First-principles data

Q: What does r2SCAN give for a (101)-oriented triclinic NdIn3Al8Sb12 surface (P1, triclinic)?
A: The γ_surf is 0.53 J/m^2.

Q: What does r2SCAN give for the (10-2) surface of HfTeO5 (C2/c)?
A: The γ_surf is 1.08 J/m^2.

Task: estimate the an estimate of Ce³⁺'s light (PBEsol ΔSCF and a learned potential's force constants, scaled to measurement) result for weberite-type La3TaO7.
Answer: predicted energy of the 5d–4f luminescence of Ce³⁺ 2.49 eV

Q: What does HSE06+D3 give for monoclinic SrSn3S4 (P2_1/m, monoclinic) (ISPIN = 1)?
A: The atomic volume is 23.3 Å³/atom.